crystal & space group & case & method & remark & result & experiment \\
\hline
GdS$_{6}$ScY$_{2}$ & #12 & - & DFT-PBEsol & - & average distance from the Gd site to its 6 nearest neighbors 2.704 Å & - \\
ordered CdSn$_{0.5}$Si$_{0.5}$As$_{2}$ & #40 & - & PET-OMAD-S (machine-learned potential) & - & G$_{VRH}$ 23.69 GPa; Young's modulus (Voigt–Reuss–Hill average) 62.37 GPa; highest Γ-point phonon frequency of the simulation cell 416.4 1/cm; energy relative to the I$\bar{4}$ ordering 28.48 meV atom⁻¹; ν$_{VRH}$ 0.317; polycrystalline longitudinal sound velocity 4.053 km s⁻¹ & - \\
Fe$_{2}$Mn$_{2}$Ni$_{3}$Pt & #107 & - & DFT-r2SCAN & doubtful: it relaxed to a cell whose proportions differ from the given one's by over 8% & ΔH$_{f}$ -0.23 eV per atom & - \\
Cu$_{3}$Pt & #25 & - & DFT-r2SCAN & - & R(589 nm) 61.79 %; index of refraction n for 589 nm light 2.489; extinction coefficient k at 589 nm 3.726; index of refraction n for 193 nm light 1.305; extinction coefficient k at 193 nm 1.679 & - \\
ordered Mg$_{0.5}$Zn$_{1.5}$BeTe$_{3}$ & #156 & - & DFT-PBEsol & - & harmonic mean of the directional hole effective masses 0.311 m_0 & - \\
Lu$_{2}$NbO$_{7}$Ti & #8 & - & DFT-PBEsol & - & ΔH$_{f}$ -3.20 eV per atom & - \\
Cr$_{5}$Nb$_{6}$Ni & #71 & in the unit cell of Nb$_{6}$Mo$_{5}$Ni & DFT-r2SCAN & - & incompressibility 129 GPa & - \\
Mg$_{3}$Te$_{4}$Y & #65 & (001)-plane biaxial strain: +3%, cell clamped out of plane & PET-MAD-S 1.6 (machine-learned potential) & - & strain energy 16.88 meV atom⁻¹; average in-plane stress (tensile positive) 3.040 GPa & - \\
Al$_{2}$InP$_{3}$ & #44 & - & DFT-r2SCAN & - & G$_{VRH}$ 45.72 GPa; Young's modulus (Voigt–Reuss–Hill average) 115.9 GPa; ν$_{VRH}$ 0.268; Vickers hardness (empirical model) 6.904 GPa; polycrystalline longitudinal sound velocity 6.624 km s⁻¹ & - \\
ErAlB₂O₆ & R3̄, No. 148 & - & SevenNet-0 (machine-learned potential) & without LO-TO splitting & top zone-centre optical mode 1210 1/cm & - \\
GeSi$_{7}$Sn$_{6}$ & #44 & - & DFT-r2SCAN & - & a 4.183 Å; cell parameter along the b axis 4.203 Å; lattice constant c 41.71 Å; mass density 4.444 g cm⁻³; average nearest-neighbour interatomic distance 2.538 Å; d$_{min}$(Ge–first shell) 2.616 Å & - \\
O$_{2}$SbTi$_{3}$ & #164 & under 12 GPa pressure & DFT-PBEsol & - & atomic volume 11.9 Å³/atom & - \\
ordered Hf$_{0.75}$Ti$_{0.25}$S$_{0.5}$Se$_{1.5}$ & #156 & - & r²SCAN0 & - & theoretical energy gap 1.66 eV & - \\
AsInPbSe & #160 & - & DFT-PBEsol & - & ΔH$_{f}$ -0.15 eV per atom & - \\
La$_{2}$Pd$_{4}$Pt$_{3}$ & #69 & - & MACE-MPA-0 (machine-learned potential) & - & atomic volume 19.5 Å³/atom & - \\
MgTiO3 & Cmcm & - & DFT-r2SCAN & - & theoretical minimum vertical band gap 2.584 eV & MgTiO3 (R-3): band gap = 3.7 eV (298 K) \\
Co$_{2}$FeNi$_{2}$Pt & #8 & - & OFR2 & - & theoretical energy gap 0.00 eV & - \\
ordered Al$_{3}$Te$_{3.5}$Se$_{0.5}$ & #6 & under 1.5 GPa pressure & r²SCAN+D3(BJ) & doubtful: the average over energy may be far from the value at the Fermi level itself, and can even change the other way & D(E) averaged from about 0.4 eV below to about 0.4 eV above E$_{F}$ 0.186 states/eV per atom & - \\
PPtRu & #216 & - & MS1 & - & ΔH$_{f}$ -0.46 eV per atom & - \\
Ca4SbS2Cl & I4/mmm & on the lattice of Ca4AsS2Cl & TPSSh & - & theoretical minimum vertical band gap 1.659 eV & - \\
SiTe$_{3}$ & #123 & - & DFT-PBEsol & without LO-TO splitting & top zone-centre optical mode 173 1/cm & - \\
ordered Rb$_{2}$Na$_{0.5}$Li$_{0.5}$BP$_{2}$ & #8 & - & DFT-HSE06 & - & theoretical minimum vertical band gap 2.534 eV; median optical transition energy E$_{med}$ 5.136 eV & - \\
InPd$_{9}$Sn$_{2}$ & #123 & - & DFT-PBEsol & - & mass density 11.54 g cm⁻³; average nearest-neighbour interatomic distance 2.798 Å; a 3.974 Å; lattice constant c 11.93 Å; average distance from the Pd site to its 12 nearest neighbors 2.811 Å & - \\
GdMoO$_{4}$ & #141 & - & DFT-HSE06 & doubtful & theoretical energy gap 1.36 eV & - \\
CoNiInSb & Pmma & +3% biaxial strain in the (100) plane & DFT (LDA) & - & D(E) averaged from about 0.2 eV below to about 0.2 eV above E$_{F}$ 0.729 states/eV per atom; spin polarisation of the electronic states near the Fermi level -34.05 %; largest local magnetic moment (spin contribution) 0.716 Bohr magnetons; strain energy 8.082 meV atom⁻¹; average in-plane stress (tensile positive) 3.571 GPa & - \\
CuGaSe$_{2}$ & #84 & - & DFT-HSE06 & - & atomic volume 29.9 Å³/atom & CuGaSe2 (I-42d): volume = 21.76 Å³/atom (293 K, diffraction) \\
In3GaTe4 & - & sheet, +1.5% uniaxial strain along a shortest lattice vector, other dimensions held & HSE06@PBE & - & theoretical energy gap 1.77 eV & - \\
NW$_{2}$ & #136 & - & mBEEF & - & atomic volume 12.2 Å³/atom & - \\
CrRuSb$_{2}$ & #26 & uudd state & DFT-r2SCAN & doubtful & E − E(FM start) 97.34 meV per Cr atom & - \\
Pd4SiGe3 & Pmm2 & - & DFT-r2SCAN & - & ΔH$_{f}$ 0.37 eV per atom & - \\
AlRh$_{2}$W & #123 & - & PET-OMat-S (machine-learned potential) & - & elastic stiffness constant C$_{44}$ 164.3 GPa; ν$_{VRH}$ 0.260; polycrystalline longitudinal sound velocity 5.880 km s⁻¹; polycrystalline shear wave velocity 3.348 km s⁻¹; θ$_{D}$ from the mean sound velocity 457.6 K & - \\
CsPrS$_{2}$ & #166 & under 1 GPa pressure & PBEsol+U & doubtful: the cell isn't fully relaxed & D(E) averaged from about 0.2 eV below to about 0.2 eV above E$_{F}$ 1.562 states/eV per atom; ⟨v$_{F}$⟩ 0.652 10⁵ m/s; spin polarisation of the electronic states near the Fermi level 100 %; largest local magnetic moment (spin contribution) 2.026 Bohr magnetons & - \\